DFT results

With GGA-PBEsol, we obtain for Ca2MgPt4Ge3 (space group #115) (-2% biaxial strain in the (110) plane) (remark: doubtful) an energy difference ΔE with respect to the unstrained lattice of -0.359 meV per atom.
Calculations on SrMg2Ta2O8 (space group #160) with GGA-PBEsol yield a ΔHf of -2.7 eV/atom.
With rev-vdW-DF2, we obtain for Ge2S3H2 (space group #148) (+0.75% biaxial strain in the (0001) plane) (remark: doubtful: two programs disagree under rev-vdW-DF2) a hole effective mass (harmonic mean over directions) of 6.895 m_0.
Calculations on SrMnIn3 (space group #221) with LDA yield a total magnetic moment per atom of 0.0 μ_B/atom.
With r²SCAN+rVV10, we obtain for Ba4Pt (space group #221) (-0.75% biaxial strain in the (001) plane) a near-Fermi-level density of states (DOS, window half-width ≈ 0.2 eV) of 0.731 states/eV per atom, an energy difference ΔE with respect to the unstrained lattice of 0.674 meV per atom and a mean in-plane stress σ∥ (positive = tensile) of -0.299 GPa.
Calculations on NaAlSiO4 (space group I-4) with HSE06+BSE yield a lowest direct exciton binding energy of 1.266 eV and a refractive index at 589 nm including excitonic effects of 1.572. In the lab, NaAlSiO4 (nepheline, P63) shows a refractive index of 1.542 (at 589 nm).
With GGA-PBEsol, we obtain for Al (space group #206) (remark: without LO-TO splitting) a maximum zone-center phonon frequency (no LO-TO splitting) of 377 cm-1.
Calculations on AgCNS (space group #15) (+3% uniaxial strain along [100], other dimensions held) with r²SCAN yield a hole effective mass (harmonic mean over directions) of 1.383 m_0, an energy difference ΔE with respect to the unstrained lattice of 1.091 meV per atom and a σ_uniaxial (tensile > 0) of 0.903 GPa.
Calculations on HfMoTa2Si4 (space group #47) with HSE06 yield a lowest q = 0 optical phonon frequency ν_opt (minus sign if imaginary) of -113.4 cm-1.
Calculations on Pt2GeSi2 (space group #194) with HSE06 yield a volume per atom of 16 Å^3/atom.
Calculations on ZrTaSi3C5 (space group Cm) with SevenNet-l3i5 (machine-learned potential) (remark: without LO-TO splitting) yield a maximum zone-center phonon frequency (no LO-TO splitting) of 796 cm-1.
With GGA-PBEsol, we obtain for Al7P6Sb (space group Cm) (remark: doubtful) a me* of 0.32 m_0.
Calculations on N-Nb2O5 (space group C2/m) (-3.6% biaxial strain in the (001) plane, other dimensions held) with HSE06 yield an average nearest-neighbor distance of 1.826 Å, a shortest O nearest-neighbour distance of 1.727 Å and a longest O bond length in the first coordination shell of 1.960 Å.
With GGA-PBEsol, we obtain for tetragonal Fe2B a near-Fermi-level density of states (DOS, window half-width ≈ 0.2 eV) of 0.826 states/eV per atom, a spin polarisation of the electronic states near the Fermi level of -11.99 % and a largest local magnetic moment (spin contribution) of 1.751 Bohr magnetons. Measurements on it find an ordered moment of 1.9 μB (tetragonal CuAl2-type, for Fe).
Calculations on LuNiGa5 (space group #123) (+3% biaxial strain in the (001) plane) with MS-B86bl yield a near-Fermi-level density of states (DOS, window half-width ≈ 0.2 eV) of 0.368 states/eV per atom.
With MACE-MPA-0 (machine-learned potential), we obtain for K2ZrTaO6 (space group Fm-3m) a Voigt–Reuss–Hill shear modulus of 73.88 GPa, a Young's modulus (Voigt–Reuss–Hill average) of 188.4 GPa, a C11 of 280.4 GPa, a C12 of 69.08 GPa, a C44 of 57.94 GPa and a VRH Poisson's ratio of 0.275.
With r²SCAN+D3(BJ)-ATM+SOC, we obtain for C5H3BrN2O2 (space group P1) (at 4 GPa) a volume per atom of 10 Å^3/atom.
With LDA, we obtain for IrCu5Al (space group #160) (remark: doubtful) a near-Fermi-level density of states (DOS, window half-width ≈ 0.2 eV) of 0.438 states/eV per atom.
Calculations on W2Co3Cu (space group #166) with mBEEF yield a near-Fermi-level density of states (DOS, window half-width ≈ 0.2 eV) of 0.839 states/eV per atom, a spin polarisation of the electronic states near the Fermi level of -2.00 % and a largest local magnetic moment (spin contribution) of 1.716 Bohr magnetons.
With LDA, we obtain for Ni2In (space group Cmcm) (+1.5% uniaxial strain along [100]) a calculated band gap of 0.0 eV.
Calculations on BaSrAu3Ge4As (space group Pmm2) with HSE06 yield a calculated band gap of 0.0 eV.
With HSE06, we obtain for Cd2Zn2Se3Te (space group C2) (+0.5% biaxial strain in the (001) plane) an a-axis lattice constant of 13.41 Å, a b-axis lattice constant of 6.074 Å, a lattice parameter c of 6.021 Å, a mass per unit volume of 5.447 g/cm^3, an average nearest-neighbor distance of 2.550 Å and a shortest Zn nearest-neighbour distance of 2.485 Å.
With r²SCAN, we obtain for MnFeRhGe (space group #216) a total magnetic moment per atom of 1.1 μ_B/atom.
With r²SCAN, we obtain for Ag9Pt (space group #47) a volume per atom of 17 Å^3/atom.
With r²SCAN, we obtain for Mn2CoGe (space group #216) (at 12 GPa) (remark: doubtful: the cells may be in different spin or electronic states, so their differences needn't come from the stated change) a relative volume change of -14.58 %.
Calculations on C6Cl4S4 (space group P21/c) (+2.4% uniaxial strain along [001], other dimensions held) with vdW-DF-cx yield a hole effective mass (harmonic mean over directions) of 3.027 m_0.
With rev-vdW-DF2, we obtain for Ti3MoSe8 (space group #164) a volume per atom of 21 Å^3/atom.
Calculations on Au3InSn3 (space group #148) with r²SCAN-L (remark: doubtful: it includes the strain energy of another functional's geometry) yield a ΔHf of 0.0 eV/atom.
Calculations on Sr4WSnO8 (space group P4/mmm) with SCAN yield a ΔHf of -2.7 eV/atom.
Calculations on AgZnVO4 (space group #82) with HSE06 yield a calculated band gap of 4.0 eV.
Calculations on CrAu3 (space group #139) with mBEEF yield a near-Fermi-level density of states (DOS, window half-width ≈ 0.4 eV) of 0.267 states/eV per atom and a largest local magnetic moment (spin contribution) of 3.876 Bohr magnetons.
Calculations on Ba3SrNi4O8 (space group Imm2) (+1% uniaxial strain along [001]) with HSE06 yield a calculated band gap of 2.9 eV.